1. CsBiFe2O5 [Pmc21]: r2SCAN+U calculated least direct gap 3.14 eV
2. NaCaAs [Pnma]: DFT-HSE06 calculated least direct gap 1.85 eV
3. PdZrF6 [R-3]: DFT-PBE calculated least direct gap 1.53 eV
4. MoPO4 [Cmcm]: DFT-r2SCAN calculated least direct gap 1.81 eV
5. AlIrS3 [Pna21]: DFT-HSE06 calculated least direct gap 2.48 eV
6. Cs2NaAlF6 [Fm-3m]: DFT-HSE06 calculated least direct gap 9.49 eV
7. Na2BeSnS4 [I-4]: DFT-HSE06 calculated least direct gap 3.43 eV
8. K2AgF6 [I4/mmm]: DFT-r2SCAN calculated least direct gap 0.55 eV
9. BeSO4 [P-43n]: DFT-r2SCAN calculated least direct gap 7.52 eV
10. Ba2ThZrO6 [Fm-3m]: DFT-HSE06 calculated least direct gap 5.37 eV, density 6.89 g/cm³, energy above competing phases 64 meV/atom
11. IrTe6I3 [R-3c]: DFT-HSE06 calculated least direct gap 1.34 eV
12. NaTaSe3 [Pnma], no spin: DFT-r2SCAN calculated least direct gap 0.71 eV
13. LuBiO2Cl2 [P4mm]: DFT-HSE06 calculated least direct gap 4.11 eV
14. SrI2 [Fm-3m]: DFT-HSE06 calculated least direct gap 4.01 eV
15. Ba3Hf2O7 [I4/mmm]: DFT-HSE06 calculated least direct gap 5.28 eV, calculated band gap with spin-orbit coupling 5.16 eV, density 7.72 g/cm³, energy above competing phases -1 meV/atom
16. kesterite Cu2CdGeS4: DFT-HSE06 calculated least direct gap 1.76 eV, density 4.52 g/cm³, energy above competing phases 16 meV/atom; vs measured: Cu2CdGeS4 (orthorhombic wurtzite-like, Pmn21): band gap = 2.05 eV (quoted from earlier experiment); Cu2CdGeS4 (orthorhombic, Pmn21): density = 4.6067 g/cm³ (X-ray density)
17. CsAg2F7 [C2/c]: DFT-r2SCAN calculated least direct gap 1.52 eV
18. LiRaF3 [P63/mmc]: r2SCAN0 calculated least direct gap 10.88 eV, density 7.21 g/cm³, energy above competing phases 15 meV/atom
19. IrAsTe [Pmn21]: DFT-HSE06 calculated least direct gap 1.88 eV
20. RbAs3O4Cl2 [P1]: r2SCANh calculated least direct gap 4.79 eV, density 3.31 g/cm³, energy above competing phases 40 meV/atom
21. Li5PS [P4/mmm]: DFT-HSE06 calculated least direct gap 2.85 eV
22. Cs3LiSn4 [P-1]: DFT-HSE06 calculated least direct gap 1.46 eV
23. Na2TiWO4 [Pmma]: DFT-HSE06 calculated least direct gap 2.09 eV
24. half-Heusler TiNiSn [F-43m]: DFT-r2SCAN calculated least direct gap 1.36 eV